Simulation summary

r2SCAN+SOC gives orthorhombic Ti<sub>3</sub>Sn a V/N of 18 Å³ per atom.
evGW0@r2SCAN gives CdSnSeO<sub>6</sub> (P312, trigonal) a theoretical lowest direct bandgap of 3.814 eV.
BLYP gives NaIn<sub>2</sub>Cl<sub>3</sub> (Immm, orthorhombic) (remark: doubtful: it relaxed to a cell whose proportions differ from the given one's by over 8%) a formation energy from the elements of -1.3 eV/atom.
DFT (r2SCAN) gives SrRhGa (P4/nmm, tetragonal) (+1.5% (001) biaxial strain, out-of-plane dimension fixed) a density of states within about 0.2 eV of the Fermi energy of 0.217 states/eV per atom, an E<sub>strained</sub> − E<sub>unstrained</sub> of 4.884 meV/atom and a mean in-plane normal stress in the tension-positive convention of 2.151 GPa.
DFT (LDA) gives ZnPb<sub>5</sub>Se<sub>6</sub> (C2/m, monoclinic) (remark: doubtful) a CBM effective mass of 0.17 m0.
DFT (LDA) gives NaTiFeBiO<sub>6</sub> (R3, rhombohedral) (remark: doubtful: it includes the strain energy of another functional's geometry) a formation energy from the elements of -2.0 eV/atom.
rVV10 predicts that Ta<sub>2</sub>O<sub>5</sub> (Cmmm, orthorhombic) (+1.2% (100) biaxial strain) has a theoretical lowest direct bandgap of 2.903 eV. In experiments on unstrained Ta2O5 (Amm2), the band gap is 4.0 eV (powder, diffuse reflectance).
PET-MAD-S 1.6+D3(BJ) (machine-learned potential) gives TeSe<sub>2</sub> (C2, monoclinic) (remark: doubtful: it relaxed to a cell whose proportions differ from the given one's by over 8%) a V/N of 29 Å³ per atom.
hybrid DFT (HSE06) gives Mg3RhGa2 (Immm) (-2% uniaxial strain along [100]) (remark: doubtful: it relaxed to a cell whose proportions differ from the given one's by over 8%) a theoretical electronic band gap of 0.0 eV.
DFT (r2SCAN) gives ScTi<sub>2</sub>N (Cmmm, orthorhombic) a ρ(300 K) of 32 μΩ·cm.
DFT-PBEsol gives In<sub>3</sub>B<sub>2</sub>As<sub>5</sub> (Imm2, orthorhombic) a lowest ω<sub>opt</sub>(Γ) (< 0 if imaginary) of 36.56 cm⁻¹.
MACE-MPA-0 (machine-learned potential) gives Nb<sub>6</sub>CN<sub>2</sub> (P-31m, trigonal) a c<sub>44</sub> of 74.22 GPa, a largest normal-mode wavenumber at the simulation cell's Brillouin-zone center of 529.3 cm⁻¹, an energy of mixing ΔE<sub>mix</sub> (reference states: Nb<sub>2</sub>N and Nb<sub>2</sub>C, both in space group P-31m) of 21.92 meV/atom, a ν<sub>VRH</sub> of 0.365, a polycrystalline longitudinal sound velocity of 6.668 km/s and a v<sub>t</sub> (polycrystal) of 3.070 km/s.
hybrid DFT (HSE06) predicts that Pb<sub>2</sub>ClF<sub>5</sub> (I4mm, tetragonal) has a theoretical lowest direct bandgap of 3.934 eV.
DFT-PBEsol predicts that CoGe<sub>2</sub> (Cmce, orthorhombic) (+0.75% (001) biaxial strain) (remark: without LO-TO splitting) has a highest optical phonon frequency at Γ of 292 cm⁻¹.
DFT (r2SCAN) predicts that RbVTe<sub>3</sub> (C222<sub>1</sub>, orthorhombic) has an incompressibility of 19 GPa.
DFT (r2SCAN) gives YGaOSe<sub>2</sub> (P4/nmm, tetragonal) a formation energy from the elements of -2.0 eV/atom.
PET-OMat-S (machine-learned potential) predicts that β-HfMo<sub>2</sub>O<sub>8</sub> (C2/c, monoclinic) (-1.5% uniaxial strain parallel to [100]) has a lowest ω<sub>opt</sub>(Γ) (< 0 if imaginary) of 75.11 cm⁻¹.
DFT (r2SCAN) gives SrRuPb2O6 (R-3) a net spin moment of 0.2 μB per atom.
DD-r2SCANH predicts that SrBi2In2O7 (R32) has a theoretical electronic band gap of 5.3 eV.
SCAN predicts that Al<sub>3</sub>P<sub>2</sub>As (P-4m2, tetragonal) (remark: doubtful) has a CBM effective mass of 0.33 m0.
hybrid DFT (HSE06) gives Mg4SnS5 (Immm) a theoretical lowest direct bandgap of 1.796 eV and a m<sub>h</sub>* (harmonic average over directions) of 0.238 m0.
SCAN gives In3AlN3Sb (R3m) a density of states within about 0.2 eV of the Fermi energy of 0.148 states/eV per atom.
DFT (r2SCAN) predicts that YTiAu<sub>2</sub>Ge<sub>2</sub> (P3m1, trigonal) has a V/N of 19 Å³ per atom.
GW (G0W0 from r2SCAN) gives SrPdTe (F-43m, cubic) a theoretical lowest direct bandgap of 0.673 eV.
PET-OMat-S (machine-learned potential) gives Ga<sub>3</sub>BP<sub>3</sub>Sb (Amm2, orthorhombic) a lowest ω<sub>opt</sub>(Γ) (< 0 if imaginary) of 68.74 cm⁻¹.
DFT (r2SCAN) predicts that alpha-Sr<sub>2</sub>VO<sub>4</sub> (+1% (001) biaxial strain) has an a of 3.831 Å, a cell length c of 12.61 Å, a D<sub>calc</sub> of 5.206 g/cm3, an average nearest-neighbor distance of 2.097 Å, a minimum first-shell distance around Sr of 2.481 Å and a distance from Sr to its farthest first-shell neighbor of 2.713 Å. Experimentally, unstrained Sr2VO4 (I4/mmm) has a = 3.837, c = 12.569 Å (single crystal, single-crystal diffraction).
PET-OMat-S (machine-learned potential) gives Y3PtZn3Si2 (P-62m) a VRH shear modulus G of 53.44 GPa, an E<sub>Hill</sub> of 133.5 GPa, a c<sub>11</sub> of 143.6 GPa, a c<sub>12</sub> of 38.16 GPa, a c<sub>13</sub> of 72.51 GPa and a c<sub>33</sub> of 153.9 GPa.
DFT (r2SCAN) gives PdAuCu (I4mm, tetragonal) a formation energy from the elements of -0.1 eV/atom.
DFT (r2SCAN) gives Ga<sub>5</sub>P<sub>2</sub>Sb<sub>3</sub> (Imm2, orthorhombic) a m<sub>h</sub>* (harmonic average over directions) of 0.113 m0.
DFT-PBEsol gives HfRu2Si2 (I4/mmm) (remark: without LO-TO splitting) a highest optical phonon frequency at Γ of 520 cm⁻¹.
DFT-PBEsol predicts that PbZn<sub>2</sub>HgS<sub>4</sub> (I-42m, tetragonal) (remark: doubtful: the cell and its end members may not have kept one structure) has an energy of mixing ΔE<sub>mix</sub> (reference states: PbHg<sub>3</sub>S<sub>4</sub> and PbZn<sub>3</sub>S<sub>4</sub>, both in space group I-42m) of 6.783 meV/atom.
PET-OMat-S (machine-learned potential) predicts that CoAs<sub>2</sub> (P2<sub>1</sub>/c, monoclinic) has a V/N of 16 Å³ per atom. When it is measured, the volume is 15.42 Å³/atom (diffraction).